## (010) orthorhombic iron tetraboride surface, film thickness 10.6 Å
PET-OMat-S (machine-learned potential) results
γ_surf: 3.78 J m-2

## Fe (iron) (space group Fm3̄m)
MACE-MPA-0 (machine-learned potential) results
average volume per atom: 10.3 Å^3/atom
measured: Fe (Im-3m): volume 11.77 Å³/atom (300 K, diffraction)

## L12 ScAl3 (space group Pm-3m), (111) surface, 7.1 Å film
DFT (r2SCAN) results
electronic density of states near the Fermi level (within about 0.2 eV): 0.504 states/eV per atom

## (112̄0) WSiC₂ surface (space group R3m), film thickness 4.6 Å
DFT (PBEsol) results
electronic density of states near the Fermi level (within about 0.2 eV): 0.440 states/eV per atom

## SiO2, (0001) film, about 7 Å thick, with Se for the outermost O
DFT (r2SCAN) results
IP: 6.74 eV

## MgRuSn4 (space group I4/mcm)
DFT (r2SCAN) results
a-axis length: 6.783 Å
c lattice constant: 11.29 Å
measured: a = 6.747, c = 11.181 Å (diffraction)

## (101̄0) Zr₃CN₂ surface (space group P3̄m1), film thickness 5.6 Å
DFT (PBEsol) results
E_vac − EF: 3.57 eV

## (112̄0) rhombohedral lithium niobate surface (space group R3c), film thickness 5.1 Å
DFT (PBEsol) results
IP: 6.37 eV

## (112̄0) anti-CdCl2-type diyttrium carbide surface, film thickness 7.1 Å
DFT (LDA) results
theoretical energy gap: 0.00 eV
measured: bulk Y2C (R-3m): band gap 0 eV (metallic, no gap)

## WSiGe (space group Cmmm), (010) surface, 11.9 Å film
DFT (LDA) results
E_vac − EF: 4.59 eV

## (0001) W₃Ta surface (space group R3̄m), film thickness 3.7 Å
PET-OMAD-S (machine-learned potential) results
γ_surf: 3.47 J m-2

## SnSb₂Te₄ (space group R3̄m), sheet, 2-layer slab
r2SCAN+rVV10 results
IP: 4.73 eV

## BaTaO3 (space group Pm-3m), Lu substituting for Ba, 1 in 8
DFT (PBE) results
remark: doubtful
electronic density of states near the Fermi level (within about 0.4 eV): 0.287 states/eV per atom

## Sn5Si3 (space group P-43m)
PET-OMat-S (machine-learned potential) results
B0: 46 GPa

## RuAl2 (space group P-3m1), (10-10) surface, 4.9 Å film
DFT (PBE) results
remark: doubtful: it includes the strain energy of another functional's geometry
γ_surf: 1.50 J m-2

## infinite-layer CuCaO₂
r2SCAN+SOC results
electronic density of states near the Fermi level (within about 0.4 eV): 0.168 states/eV per atom

## (112̄0) Hf₄C₃N surface (space group R3̄m), film thickness 4.9 Å
DFT (PBEsol) results
electronic density of states near the Fermi level (within about 0.2 eV): 0.480 states/eV per atom

## Pt₃TiSi₄ (space group Pm), As incorporated on the Si sublattice (site 1 of 4), substituted fraction x = 1/16
DFT (r2SCAN) results
electronic density of states near the Fermi level (within about 0.4 eV): 0.454 states/eV per atom

## 2H-tantalum diselenide, neutral Ta monovacancy, 24-atom host supercell
PBE+D3(BJ) results
remark: doubtful
electronic density of states near the Fermi level (within about 0.4 eV): 0.566 states/eV per atom

## (110) zinc-blende mercury selenide surface (space group F4̄3m), film thickness 8.9 Å
DFT (PBE) results
γ_surf: 0.12 J m-2

## Pt₅La (space group P6/mmm)
DFT (LDA) results
electronic density of states near the Fermi level (within about 0.4 eV): 0.702 states/eV per atom

## Cu₄ZnCaO₆ (space group Pmm2)
optB88-vdW results
electronic density of states near the Fermi level (within about 0.4 eV): 0.339 states/eV per atom
CaCu₂O₃–ZnCu₂O₃ mixing energy (Pmmn endmembers as reference): 6.000 meV per atom

## MoSSe (space group P-6m2), neutral S vacancy, 24-atom cell, from the pure elements
optB88-vdW results
remark: doubtful: it includes the strain energy of another functional's geometry
E_f: 3.33 eV

## Al2O3 (space group R3m), neutral O vacancy (site 3 of 3), 35-atom cell, Al-rich
DFT (r2SCAN) results
E_f: 1.97 eV

## Cr3TaCN3 (space group P3m1), (11-20) surface, 4.1 Å film
MACE-MPA-0 (machine-learned potential) results
γ_surf: 1.96 J m-2

## ZnSnO₃ (zinc metastannate) (space group R32), neutral Zn monovacancy, 40-atom host supercell
TPSS results
theoretical largest energy gap near the Fermi level: 1.250 eV
theoretical occupied-unoccupied gap: 0.103 eV
measured: undoped ZnSnO3 (R-3): optical gap 3.7 eV (at an unstated temperature, by optical absorption)

## Mn9InGa2 (space group P-62m)
DFT (PBE) results
remark: doubtful: it includes the strain energy of another functional's geometry
Mn₃Ga–Mn₃In mixing energy (P6̄m2 endmembers as reference): 31.31 meV per atom

## (010) Co₂Rh surface (space group Immm), film thickness 7.2 Å
DFT (PBEsol) results
electronic density of states near the Fermi level (within about 0.2 eV): 1.472 states/eV per atom
spin polarisation near the Fermi level: -50.67 %
max. atomic spin moment ms: 1.916 μB

## petříčekite (copper diselenide)
DFT (PBEsol) results
electronic density of states near the Fermi level (within about 0.2 eV): 0.496 states/eV per atom

## MoNbSe₄ (space group P6̄m2), neutral Se monovacancy (next to 3 Mo), 24-atom host supercell
r2SCAN+D3(BJ) results
average outward relaxation of the first-neighbor shell around the defect: -0.024 Å
maximum change in position of a host atom: 0.062 Å

## calcite-type GaBO3 (space group R-3c), Ge substituting for B, 1 in 8
HSE03 results
theoretical largest energy gap near the Fermi level: 3.646 eV
theoretical occupied-unoccupied gap: 1.147 eV
net spin magnetisation per cell: 1 μB
max. atomic spin moment ms: 0.132 μB

## Sc2S2Se (space group I-4m2), (100) surface, 3.8 Å film
DFT (PBE) results
remark: doubtful: it includes the strain energy of another functional's geometry
γ_surf: 0.42 J m-2